When LiMgLaPd2 in F222 is calculated with DFT-LDA, the volume is 19 Å^3/atom. When ordered ZnGeP0.5As1.5 in C2 is calculated with MACE-MPA-0+D3(BJ) (machine-learned potential), the volume is 22 Å^3/atom. When Au3BiTe4 in C2/m is calculated with DFT (PBEsol), the volume is 26 Å^3/atom. We ran optPBE-vdW on Ca2In2Se5 in P-3m1 and found that its volume is 30 Å^3/atom. We ran DFT (PBEsol) on Ga3Al2As4Sb in R3m and found that its volume is 24 Å^3/atom. When ordered Mg0.125Zn0.875S0.5Se0.5 in P3m1 is calculated with PET-OMat-S (machine-learned potential), the volume is 22 Å^3/atom. When Ir7Al in Fm-3m is calculated with GFN1-xTB (tight binding), the volume is 14 Å^3/atom. When TaW3Si8 in Pmmm is calculated with r2SCAN meta-GGA, the volume is 14 Å^3/atom. We ran r2SCAN meta-GGA on Nb3B4 in Immm (-0.8% biaxial strain in the (100) plane) and found that its volume is 10 Å^3/atom. Experimentally, unstrained Nb3B4 (Immm) has a volume of 10.97 Å³/atom (diffraction). When Al2GaN2As in P3m1 is calculated with DFT (PBEsol), the volume is 14 Å^3/atom. We ran optB88-vdW on MnCo in Pm-3m (+1.2% equibiaxial strain in (110)) and found that its volume is 12 Å^3/atom. When InAl3N3As in P3m1 is calculated with DFT (PBEsol), the volume is 14 Å^3/atom. We ran DFT (PBEsol) on TaGa2 in P4/mmm and found that its volume is 20 Å^3/atom. When NaH2I in P21/m is calculated with SCAN+rVV10, the volume is 23 Å^3/atom. We ran r2SCAN meta-GGA on ZnPbP2 in I-42d and found that its volume is 24 Å^3/atom. When beta-MoB (-1.6% equibiaxial strain in (001)) is calculated with DFT (PBEsol), the volume is 10 Å^3/atom. When unstrained MoB (I41/amd) is measured, the volume is 10.23 Å³/atom (diffraction). We ran PET-MAD-S 1.6 (machine-learned potential) on zinc-blende GaN in F-43m and found that its volume is 11 Å^3/atom. When GaN (P63mc) is measured, the volume is 11.52 Å³/atom (diffraction). We ran r2SCAN meta-GGA on ZnCdC2N4 in R-3m (2 + 2 superlattice) and found that its volume is 12 Å^3/atom. We ran BEEF-vdW on GdCo3B2 in P6/mmm and found that its volume is 11 Å^3/atom. Experiment gives GdCo3B2 (P6/mmm) a volume of 11.29 Å³/atom (diffraction). We ran PET-MAD-S 1.6 (machine-learned potential) on zircon-type LuVO4 in I41/amd and found that its volume is 13 Å^3/atom. In experiments on LuVO4 (I41/amd), the volume is 12.80 Å³/atom (298 K, diffraction). We ran r2SCAN meta-GGA on ZrCo3B in Pm-3m and found that its volume is 11 Å^3/atom. We ran DFT (PBEsol) on SrIn2I4 in C2/m (at p = 2 GPa) and found that its volume is 36 Å^3/atom. We ran DFT (PBEsol) on Ag3AuTeSe in R3 (+1.6% equibiaxial strain in (0001)) and found that its volume is 23 Å^3/atom. We ran r2SCAN meta-GGA on antiperovskite Y3AlC and found that its volume is 23 Å^3/atom. We ran mBEEF on TiMnCoSn in F-43m and found that its volume is 14 Å^3/atom. We ran rMS-RPBEl on LaScPt2Zn in I-4m2 (+3% equibiaxial strain in (001)) and found that its volume is 21 Å^3/atom. When B2 BaTe (-0.5% equibiaxial strain in (001)) is calculated with vdW-DF-cx, the volume is 37 Å^3/atom. In experiments on unstrained BaTe (Fm-3m), the volume is 42.62 Å³/atom (diffraction). We ran r²SCAN+D3(BJ) on BiGaTeO6 in P312 and found that its volume is 13 Å^3/atom. We ran OFR2 on ordered BeSe0.5Te0.5 in I-42d (+2.25% equibiaxial strain in (100)) and found that its volume is 20 Å^3/atom. We ran HISS on SrPtSn2Si in I4mm and found that its volume is 23 Å^3/atom. We ran DFT (PBEsol) on MoCo4 in I4/m and found that its volume is 11 Å^3/atom. We ran r²SCAN-L on WRu2Ni in P4/mmm (-1% axial strain in the [001] direction) and found that its volume is 14 Å^3/atom.